DFT results

1. Ru4Ir in P-3m1, No. 164, uniaxial strain ε = -1.5% along [0001]: PBE cell length a 2.738 Å, cell length c 21.26 Å, ρ 14.35 g/cm³, average distance from each atom to its closest neighbor 2.636 Å, minimum first-shell coordination distance d_min of Ir 2.663 Å, largest Ir–ligand distance in the first coordination shell 2.738 Å
2. Mg2CdSnO4 in Pm, No. 6: rev-vdW-DF2 cell length a 3.498 Å, b 4.037 Å, cell length c 7.400 Å, ρ 5.519 g/cm³, average distance from each atom to its closest neighbor 2.100 Å, β (conventional cell) 98.31 deg
3. HfZrNbS6 in P3m1, No. 156: PBE+D3(BJ) cell length a 3.520 Å, cell length c 17.17 Å, ρ 5.002 g/cm³, average distance from each atom to its closest neighbor 2.520 Å, minimum first-shell coordination distance d_min of Hf 2.519 Å, largest Hf–ligand distance in the first coordination shell 2.521 Å
4. HoFe5Al7 in Imm2, No. 44: PBE cell length a 5.009 Å, b 8.644 Å, cell length c 8.634 Å
5. 4H-silicon in P63/mmc, No. 194, biaxial ε_∥ = +2%, (11-20) plane: PBEsol cell length a 3.887 Å, cell length c 12.86 Å, ρ 2.251 g/cm³, average distance from each atom to its closest neighbor 2.366 Å, minimum first-shell coordination distance d_min of Si 2.366 Å, largest Si–ligand distance in the first coordination shell 2.409 Å [experimental value: unstrained Si (4H, P63/mmc): a = 3.84, c = 12.59 Å (single crystal, X-ray diffraction); unstrained Si (diamond, Fd-3m): density = 2328 kg/m³ (298 K)]
6. TaMo in Pm-3m, No. 221, biaxial ε_∥ = +0.5%, (111) plane: PBE cell length a 3.234 Å, ρ 13.59 g/cm³, average distance from each atom to its closest neighbor 2.781 Å, minimum first-shell coordination distance d_min of Ta 2.781 Å, largest Ta–ligand distance in the first coordination shell 2.808 Å, out-of-plane strain ε_⊥ for the (111) orientation -0.579 %
7. TaNb7N8 in Pmm2, +1.5% uniaxial strain along [010]: r²SCAN cell length a 2.960 Å, b 5.675 Å, cell length c 10.24 Å, ρ 9.103 g/cm³, average distance from each atom to its closest neighbor 2.216 Å, minimum first-shell coordination distance d_min of Ta 2.204 Å
8. ordered In0.75Ga0.25P in P3m1, No. 156, uniaxial strain ε = +2% along [1-100]: r²SCAN cell length a 4.141 Å, cell length c 26.87 Å, ρ 4.541 g/cm³, average distance from each atom to its closest neighbor 2.490 Å, minimum first-shell coordination distance d_min of P 2.372 Å, largest P–ligand distance in the first coordination shell 2.568 Å
9. BaPdNiAs2 in I-4m2, +0.5% biaxial strain in the (110) plane: PBEsol cell length a 4.268 Å, cell length c 11.29 Å, ρ 7.304 g/cm³, average distance from each atom to its closest neighbor 2.635 Å, minimum first-shell coordination distance d_min of As 2.439 Å, largest As–ligand distance in the first coordination shell 2.439 Å
10. In7P6As in Imm2, No. 44, uniaxial strain ε = -1.5% along [001]: PBE cell length a 4.258 Å, b 29.79 Å, cell length c 5.892 Å, ρ 4.730 g/cm³, average distance from each atom to its closest neighbor 2.580 Å, minimum first-shell coordination distance d_min of P 2.571 Å
11. ordered Sn0.5Ge0.5Se in Pmc21, No. 26, uniaxial strain ε = -1% along [100]: rev-vdW-DF2 cell length a 3.990 Å, b 4.489 Å, cell length c 11.29 Å, ρ 5.735 g/cm³, average distance from each atom to its closest neighbor 2.634 Å, minimum first-shell coordination distance d_min of Sn 2.793 Å
12. SrBi in Cmcm, No. 63, under 1.5 GPa: PBEsol cell length a 4.743 Å, b 12.35 Å, cell length c 4.682 Å, ρ 7.184 g/cm³, average distance from each atom to its closest neighbor 3.355 Å, minimum first-shell coordination distance d_min of Sr 3.355 Å
13. HfWO5 in Pm, +1.5% biaxial strain in the (100) plane: PBEsol cell length a 3.863 Å, b 3.849 Å, cell length c 6.643 Å, ρ 7.553 g/cm³, average distance from each atom to its closest neighbor 1.903 Å, minimum first-shell coordination distance d_min of W 1.791 Å
14. ordered Sn0.125Si0.875 in R3, No. 146, under 3 GPa: PBEsol cell length a 9.541 Å, cell length c 5.641 Å, ρ 3.532 g/cm³, average distance from each atom to its closest neighbor 2.362 Å, minimum first-shell coordination distance d_min of Si 2.319 Å, largest Si–ligand distance in the first coordination shell 2.786 Å
15. tantalum pentoxide in I4/mmm, No. 139, under 4.5 GPa: PBE cell length a 5.271 Å, cell length c 9.421 Å, ρ 5.606 g/cm³, average distance from each atom to its closest neighbor 1.904 Å, minimum first-shell coordination distance d_min of Ta 1.876 Å, largest Ta–ligand distance in the first coordination shell 1.924 Å [experimental value: Ta2O5 (phase not stated) at ambient pressure: density = 8.2 g/cm³ (printed as specific gravity)]
16. HfGe3O8 in Cmmm, No. 65, biaxial ε_∥ = -2.4%, (001) plane: r²SCAN cell length a 6.176 Å, b 6.297 Å, cell length c 6.051 Å, ρ 7.400 g/cm³, average distance from each atom to its closest neighbor 1.886 Å, minimum first-shell coordination distance d_min of Ge 1.844 Å
17. trigonal barium disilicide: PBE cell length a 4.072 Å, cell length c 5.352 Å, ρ 4.181 g/cm³, average distance from each atom to its closest neighbor 2.736 Å [experimental value: a = 4.047, c = 5.33 Å (diffraction), density = 4.26 g/cm³ (high-pressure form, EuGe2 type)]
18. TiTaW2Mo4 in P4/mmm, No. 123, biaxial ε_∥ = +1.5%, (001) plane: PBEsol cell length a 4.523 Å, cell length c 6.226 Å, ρ 12.78 g/cm³, average distance from each atom to its closest neighbor 2.743 Å, minimum first-shell coordination distance d_min of Mo 2.740 Å, largest Mo–ligand distance in the first coordination shell 2.750 Å
19. klockmannite copper(II) selenide in P63/mmc, No. 194, under 5 GPa: PBEsol cell length a 3.897 Å, cell length c 16.77 Å, ρ 6.437 g/cm³, average distance from each atom to its closest neighbor 2.305 Å, minimum first-shell coordination distance d_min of Cu 2.250 Å, largest Cu–ligand distance in the first coordination shell 2.388 Å [experimental value: CuSe (P63/mmc) at ambient pressure: density = 6 g/cm³; CuSe (klockmannite, approximately B18 type, P63/mmc) at ambient pressure: a = 3.94, c = 17.25 Å (subcell; superstructure a'=12a)]
20. CuPt-ordered InGaSb2 in R3m, +1% biaxial strain in the (0001) plane: PBEsol cell length a 4.513 Å, cell length c 21.80 Å, ρ 5.547 g/cm³, average distance from each atom to its closest neighbor 2.704 Å, minimum first-shell coordination distance d_min of Sb 2.650 Å, largest Sb–ligand distance in the first coordination shell 2.821 Å
21. LaFe2GaSn2 in P21/m, No. 11: PBE cell length a 6.658 Å, b 5.481 Å, cell length c 6.687 Å, β (conventional cell) 103.3 deg
22. HgZn2O3 in R3, No. 146, biaxial ε_∥ = +1.2%, (0001) plane: PBEsol cell length a 5.849 Å, cell length c 16.55 Å, ρ 7.708 g/cm³, average distance from each atom to its closest neighbor 2.015 Å, minimum first-shell coordination distance d_min of Hg 2.195 Å, largest Hg–ligand distance in the first coordination shell 2.294 Å
23. Ba2Cu2PSb in P-6m2, +1% biaxial strain in the (0001) plane: PBEsol cell length a 4.391 Å, cell length c 9.274 Å, ρ 5.947 g/cm³, average distance from each atom to its closest neighbor 2.804 Å, minimum first-shell coordination distance d_min of Cu 2.535 Å, largest Cu–ligand distance in the first coordination shell 2.535 Å
24. 3C-silicon carbide: PBEsol cell length a 4.357 Å, ρ 3.220 g/cm³, average distance from each atom to its closest neighbor 1.887 Å [experimental value: a = 4.36 Å (3C, 300 K), density = 3.22 g/cm³ (β, face-centered cubic, X-ray density)]